{"formula": "molybdenum dioxide (MoO2)", "case": "2D form", "xc": "DFT (PBEsol)", "ionization potential [eV]": 6.63}
{"formula": "B2 Na4 O5", "sg": "C2/c", "case": "+2% biaxial strain parallel to (100), zero out-of-plane strain", "xc": "DFT (PBE)", "energy relative to the unstrained cell [meV/atom]": 2.579, "mean in-plane stress, positive in tension [GPa]": 1.998}
{"formula": "Cu3 Sn1", "sg": "Pm-3m", "xc": "SevenNet-0 (machine-learned potential)", "volume [Å³/atom]": 14.5, "experiment": "Cu3 Sn1 (Cmcm): volume 14.29 Å³/atom (293 K, diffraction)"}
{"formula": "In1 O4 Sr1 V1", "sg": "I4mm", "case": "at a pressure of 5 GPa", "xc": "DFT (PBEsol)", "calculated band gap [eV]": 0.00}
{"formula": "B2 Fe5 P1", "sg": "I4/mcm", "case": "(001)-plane biaxial strain: +1.5%", "xc": "DFT (PBEsol)", "density of states within about 0.4 eV of the Fermi level [states/eV per atom]": 0.940, "spin polarisation near the Fermi level [%]": -40.18, "largest spin moment on one atom [μB]": 1.871, "mean in-plane stress, positive in tension [GPa]": 4.259, "experiment": "unstrained B2 Fe5 P1 (tetragonal, I4/mcm): ordered moment 1.73 μB (for Fe, magnetization)"}
{"formula": "Rh1 Ru9", "sg": "P-6m2", "xc": "SevenNet-0 (machine-learned potential)", "volume [Å³/atom]": 14.0}
{"formula": "ordered Sn0.5Si4.5C", "sg": "Cm", "case": "-2% [010] uniaxial strain", "xc": "GFN1-xTB (tight binding)", "density of states within about 0.4 eV of the Fermi level [states/eV per atom]": 0.147, "energy relative to the unstrained cell [meV/atom]": 2.942, "uniaxial stress, positive in tension [GPa]": -2.330}
{"formula": "α-lithium nitride", "xc": "DFT (PBEsol)", "volume [Å³/atom]": 10.9, "experiment": "volume 11.36 Å³/atom (diffraction)"}
{"formula": "yttrium trialuminide (YAl3)", "sg": "Fm-3m", "xc": "DFT (PBEsol)", "density of states within about 0.2 eV of the Fermi level [states/eV per atom]": 0.610, "mean Fermi velocity [10⁵ m/s]": 7.244}
{"formula": "ordered PbS0.5Se0.5", "case": "2D form", "xc": "SCAN", "remark": "doubtful", "ionization potential [eV]": 4.50}
{"formula": "InGaNAs", "sg": "R3m", "xc": "DFT-LDA", "formation energy [eV/atom]": -0.21}
{"formula": "La1 Sc1", "sg": "P4/mmm", "case": "+2% biaxial strain parallel to (001), zero out-of-plane strain", "xc": "optB88-vdW", "lowest optical phonon at the zone centre (negative if imaginary) [cm⁻¹]": 141.6}
{"formula": "Ba1 Hf1 O6 Sr1 Ti1", "sg": "Pmmm", "case": "-0.75% [001] uniaxial strain", "xc": "DFT (PBEsol)", "remark": "doubtful: the result may have an error that comes from the set-up or the analysis", "electron effective mass [m_e]": 0.66}
{"formula": "Co7 Mo3 Ti3", "sg": "R3m", "xc": "r2SCAN meta-GGA", "formation energy [eV/atom]": -0.04}
{"formula": "Co2Pd", "sg": "I4/mmm", "xc": "DFT (PBE)", "volume [Å³/atom]": 12.5}
{"formula": "Al4 N1 P3", "sg": "R3m", "case": "lattice parameters set to Ga4NP3 values", "xc": "DFT (PBE)", "calculated band gap [eV]": 0.40}
{"formula": "wurtzite BP", "sg": "P63mc", "xc": "WC", "volume [Å³/atom]": 11.8, "experiment": "BP (F-43m): volume 11.77 Å³/atom (diffraction)"}
{"formula": "Hf2ZrTi2N5", "sg": "Imm2", "case": "+2% biaxial strain in the (001) plane", "xc": "DFT (PBEsol)", "longest distance from Hf to its first shell of neighbours [Å]": 2.253, "strain normal to the (001) plane [%]": -1.341}
{"formula": "bcc Fe", "sg": "Im-3m", "case": "started as bcc", "xc": "r2SCAN meta-GGA", "elastic constant C12 [GPa]": 153.1, "elastic constant C44 [GPa]": 103.9, "largest spin moment on one atom [μB]": 2.785, "experiment": "C12 141 GPa (α, bcc, single crystal, 298 K), C44 118 GPa (cubic, single crystal, 298 K, adiabatic), ordered moment 2.22 μB (bcc, for Fe, polarised neutron diffraction)"}
{"formula": "ordered Ga0.75Al0.25N", "sg": "P-43m", "case": "(110)-plane biaxial strain: +2%", "xc": "HSE06@PBE", "calculated band gap [eV]": 3.45, "experiment": "Ga0.75Al0.25N (alloy, amorphous): optical gap 4.1 eV (film, from transmission cutoff near 300 nm, UV-visible transmission)"}
{"formula": "titanium monoxide (TiO)", "sg": "P63/mmc", "xc": "DFT-LDA", "volume [Å³/atom]": 9.2, "experiment": "TiO (Fm-3m): volume 9.11 Å³/atom (diffraction)"}
{"formula": "ordered Mg0.25Cd0.75S", "sg": "Pm", "case": "lattice parameters set to MgZn3S4 values", "xc": "DFT (PBEsol)", "electron effective mass [m_e]": 0.19}
{"formula": "As3 Bi2 Br3 Sb2", "sg": "Cm", "case": "[010] axis strained by -3.6%, remaining dimensions unchanged", "xc": "PBE+D3(BJ)", "mean distance to the nearest neighbour [Å]": 2.741, "shortest distance from Bi to its first shell of neighbours [Å]": 2.766, "longest distance from Bi to its first shell of neighbours [Å]": 3.009}
{"formula": "ordered Al0.5Ga0.5P", "sg": "P-4m2", "case": "[110] axis strained by -2.25%, remaining dimensions unchanged", "xc": "PET-OMAD-S (machine-learned potential)", "lowest optical phonon at the zone centre (negative if imaginary) [cm⁻¹]": 104.2}